Calculated properties

DFT-PBEsol gives MgVPI [P4/mmm, tetragonal] (remark: doubtful) a density of states within about 0.4 eV of the Fermi energy of 0.662 states/eV per atom.
DFT (LDA) gives YGa2AlN4 [Pm] an electron effective mass m* of 0.23 m₀.
DFT-HSE06 gives Al2Ge2O5 [P-3m1, trigonal] (lattice parameters set to Sc2Ge2O5 values) a calculated smallest direct gap of 1.628 eV.
DFT-PBE predicts that Sr2ZrFeO6 [Fm-3m, cubic] (+1.6% axial strain along [110] at fixed cross-section) has a total magnetic moment per atom of 0.20 Bohr magnetons per atom.
MACE-MPA-0 (machine-learned potential) predicts that L12 NbRu3 (pressurized to 7.5 GPa) (remark: without LO-TO splitting) has a maximum zone-center phonon frequency (no LO-TO splitting) of 180 cm^-1.
PET-OMat-S (machine-learned potential) predicts that SnWO5 [Cc, monoclinic] (uniaxial [010] strain of -2%) has a ΔE vs. the undeformed cell of 1.577 meV per atom and a uniaxial stress σ (positive in tension) of -2.080 GPa.
MACE-MPA-0+D3(BJ) (machine-learned potential) gives NbS2Cl2 [C2/m, monoclinic] (-3.6% axial strain along [001] at fixed cross-section) a ΔE vs. the undeformed cell of 5.663 meV per atom and a uniaxial stress σ (positive in tension) of -2.514 GPa.
DFT-r2SCAN gives BaPd2Bi2 [P4/mmm, tetragonal] a density of states within about 0.2 eV of the Fermi energy of 0.454 states/eV per atom.
DFT-PBE gives GaAl2P3 [Cc, monoclinic] a calculated smallest direct gap of 1.980 eV.
r2SCAN+rVV10 gives RuCoPtCu [P4mm, tetragonal] (remark: doubtful) a total magnetic moment per atom of 0.50 Bohr magnetons per atom.
DFT-PBE gives Mg2Zn3O5 [R3m] a hole conductivity effective mass (directional harmonic mean) of 0.742 m₀.
DFT-r2SCAN gives SrCa2F6 [P-3m1] (-2.4% biaxial strain in the (0001) plane) a direction-averaged optical dielectric constant of 2.209.
DFT-PBEsol predicts that Ga3AlO6 [Cm] (+1.6% biaxial strain in the (001) plane, other dimensions held) has a ΔE vs. the undeformed cell of 6.165 meV per atom and a ⟨σ_∥⟩ (tension positive) of 6.238 GPa.
DFT-PBEsol predicts that CsW2S6 [Fd-3m, cubic] has a formation energy from the elements of -0.45 eV per atom.
DFT-PBEsol predicts that a two-dimensional (2D) nanosheet of ZrSeTe (remark: doubtful) has a VBM depth below vacuum of 5.58 eV.
DFT-PBEsol predicts that Ca2CoAg [P4/mmm, tetragonal] has a lattice constant a of 3.441 Å, a lattice constant c of 7.212 Å, a D_calc of 4.801 g/cm^3 and a ⟨d_NN⟩ of 2.978 Å.
optB88-vdW gives LiAgCl2 [P4/mmm, tetragonal] an electron effective mass m* of 0.34 m₀.
DFT-PBEsol predicts that Co2GeSi [P21] (+2% uniaxial strain along [100], other dimensions held) has a ⟨d_NN⟩ of 2.327 Å, a shortest Co nearest-neighbour distance of 2.306 Å and a longest Co–neighbour distance in the first coordination sphere of 2.829 Å.
DFT (LDA) predicts that TiS3 [P21/m, monoclinic] (under biaxial strain of +1.5% in the (001) plane, other dimensions fixed) (remark: doubtful: the gap is so narrow that the bands may be inverted) has a hole conductivity effective mass (directional harmonic mean) of 0.704 m₀. Measurements on unstrained TiS3 (P21/m) find a hole mass of 0.95 m_e (along b, nano-ARPES).
DFT-r2SCAN predicts that BaPbZr2O6 [Pmm2, orthorhombic] (uniaxial [001] strain of +1.5%) has an electron effective mass m* of 0.68 m₀.
r2SCAN+D3(BJ) predicts that SiC [P63/mmc, hexagonal] has a formation energy from the elements of 0.21 eV per atom. In the lab, SiC (3C, F-43m) shows a formation enthalpy of -62.7 kJ/mol (298 K).
DFT (LDA) predicts that bct Sn [I4/mmm] (+2.4% biaxial strain in the (110) plane) has an atomic volume of 26.2 Å^3/atom. As measured, unstrained Sn (I4/mmm) has a volume of 29.51 Å³/atom (diffraction).
DFT-PBE predicts that CoCuZn4Hg4 [Cmm2] has a longest Cu–neighbour distance in the first coordination sphere of 2.791 Å.
DFT-PBE gives Ga3As2Sb [I-4m2, tetragonal] a softest optical mode frequency at q = 0 (negative if unstable) of 57.03 cm^-1.
DFT (LDA) gives CdZnSn2Sb4 [Aem2] a density of states within about 0.4 eV of the Fermi energy of 0.152 states/eV per atom.
DFT-r2SCAN gives BaPbSn2O6 [P4/mmm] (-0.5% uniaxial strain along [001]) a ΔE vs. the undeformed cell of 0.356 meV per atom and a uniaxial stress σ (positive in tension) of -1.294 GPa.
DFT (LDA) predicts that FeCoPt [I4mm, tetragonal] (lattice parameters set to FeCoNi values) has a total magnetic moment per atom of 0.98 Bohr magnetons per atom.
non-SCC DFTB+LJ (tight binding) gives c-BN (remark: doubtful: it includes the strain energy of another functional's geometry) a total-energy difference E − E_P63/mmc of 394.3 meV per atom.
PBE+U predicts that CdMnSe2 [Pm, monoclinic] has a hole conductivity effective mass (directional harmonic mean) of 0.327 m₀ and a highest spin moment of any atom of 4.565 μ_B.
DFT-PBEsol predicts that LiTlIn2C2 [P-6m2] has a D_calc of 7.321 g/cm^3, a ⟨d_NN⟩ of 2.214 Å, a lattice constant a of 3.532 Å, a lattice constant c of 9.763 Å and a mean bond length between the Li site and its 12 nearest neighbours of 2.573 Å.
rVV10 gives AlBNP [P-6m2] a calculated smallest direct gap of 0.832 eV.
PBE0 gives Pb2SnTiO6 [P4mm] a calculated energy band gap of 4.00 eV.